## lanthanum tantalate (I41/a, No. 88)
HSE06 results
theoretical direct gap E_g,dir: 6.502 eV

## Mn2Rh3Ge (P-3m1, No. 164)
PBEsol+DMFT results
largest persistent d-electron local moment in the paramagnet: 3.881 μB
largest instantaneous d-shell magnetic moment: 3.992 μB

## CsPbSb (Cmc21, No. 36)
HSE06 results
theoretical E_gap: 0.70 eV

## Fe2Ir (C2/m, No. 12), (110) surface plane, 5.3 Å slab
LDA results
remark: doubtful: it includes the strain energy of another functional's geometry
surface energy per unit area: 3.75 J m⁻²

## La2LuScO6 (P3m1), (11-20) surface, 5.6 Å film
HSE06 results
surface energy per unit area: 1.09 J m⁻²

## calcium molybdate (C2/m, No. 12), tungsten at the molybdenum position (site 1 of 2), 12.5% W-doped
CAM-B3LYP+SOC results
remark: doubtful: the cell isn't fully relaxed
theoretical widest gap in the density of states around E_F: 8.909 eV
theoretical ε(lowest unoccupied) − ε(highest occupied): 8.909 eV
measured: undoped CaMoO4 (I41/a): band gap 3.87 eV (powder, optical band gap)

## Ba2Sr2Se3Te (Pmmm)
r²SCAN results
formation enthalpy: -2.25 eV/atom

## c-Zr3N4 (I-43d), Gd substituting for Zr, 1 in 12
r²SCAN0 results
remark: doubtful
net magnetic moment of the simulation cell (spin only): 6.75 μB
largest local magnetic moment (spin contribution): 6.955 μB

## Mg3Ni2Ga (Fd-3m, No. 227), neutral magnesium on the nickel site, 24-atom supercell
PBEsol results
density of electronic states g(E) within roughly 0.4 eV on either side of the Fermi level: 0.425 states/eV per atom

## Nb4SbSe8 (F-43m, No. 216), (001) surface plane, 15.8 Å slab
HISS results
density of electronic states g(E) within roughly 0.2 eV on either side of the Fermi level: 0.249 states/eV per atom

## AcScTeO6 (P312), neutral O vacancy, 27-atom cell
HSE06 results
theoretical widest gap in the density of states around E_F: 3.637 eV
theoretical ε(lowest unoccupied) − ε(highest occupied): 3.637 eV

## Zr4CN3 (P-1, No. 2)
r²SCAN+rVV10 results
density of electronic states g(E) within roughly 0.4 eV on either side of the Fermi level: 0.282 states/eV per atom

## Hf3GaN (Cmcm, No. 63), (110) surface plane, 9.5 Å slab
HISS results
density of electronic states g(E) within roughly 0.2 eV on either side of the Fermi level: 0.490 states/eV per atom

## Ti3V5Cr16 (P-43m, No. 215)
MACE-MPA-0 (machine-learned potential) results
Hill-averaged shear modulus G_H: 67.17 GPa
Hill-averaged Young's modulus: 179.9 GPa
highest Gamma-point phonon wavenumber of the calculated cell: 313.4 cm⁻¹
enthalpy of mixing ΔH_mix from the Fd-3m end members TiCr2 and VCr2: -12.46 meV/atom
polycrystalline Poisson's ratio ν (Hill average): 0.339
polycrystalline P-wave velocity: 6.477 km s⁻¹

## Al2PbBr6 (R3, No. 146)
optPBE-vdW results
directionally averaged hole effective mass (harmonic mean): 1.394 m0

## Ni4Cu (I4/m, No. 87), (110) surface plane, 11.7 Å slab
PBEsol results
surface energy per unit area: 2.85 J m⁻²

## MnPtS4 (P2/m, No. 10)
r²SCAN+rVV10 results
average distance between S and its 3 nearest neighbours: 2.371 Å

## ordered ZnS0.25Se0.75 (Cm, No. 8), (010) surface plane, 5.9 Å slab
PBEsol results
IP: 5.74 eV

## Cd3HgS2SeTe (Amm2, No. 38)
r²SCAN+D3(BJ) results
remark: doubtful: it includes the strain energy of another functional's geometry
formation enthalpy: -0.56 eV/atom

## Pb3SnSe4, (110) film, roughly 12 Å in thickness, a {100} face of the cubic parent, outermost tin substituted with germanium
HISS results
theoretical E_gap: 1.47 eV

## WMo2Ru3 (P-6m2, No. 187), (11-20) surface plane, 8.2 Å slab
r²SCAN results
avg. NN distance r_NN: 2.576 Å
geometric slab thickness excluding atomic radii: 6.639 Å
shortest interatomic distance d_min: 2.521 Å

## Sn3Si4Ge7 (Imm2, No. 44), neutral tin-site vacancy (site 3 of 3), 28-atom cell, μ_i = μ_i(pure element)
LDA results
remark: doubtful: it includes the strain energy of another functional's geometry
E_f: 2.67 eV

## TlFeS2 (C2/m, No. 12), (100) surface plane, 5.0 Å slab
r²SCAN+rVV10 results
remark: doubtful
surface energy per unit area: 0.18 J m⁻²

## Ni3GeSe4 (I-42m, No. 121)
r²SCAN results
a: 5.400 Å
c-axis lattice parameter: 10.81 Å